Formula, Symmetry, Theory, Cell volume per atom [Å³ per atom], experiment
D03 Fe₃Ge, -, PET-OMat-S (machine-learned potential), 11.6, Fe3Ge (P63/mmc): volume 12.21 Å³/atom (diffraction)
orthorhombic La3 Sb2 Sn1, No. 71, DFT (r2SCAN), 35.4, -
monoclinic Ag2 O4 Si1 Zn1, No. 7, hybrid DFT (HSE06), 13.2, volume 12.98 Å³/atom (diffraction)
tetragonal Co3 Mg1 Ti2, No. 123, DFT (r2SCAN), 13.5, -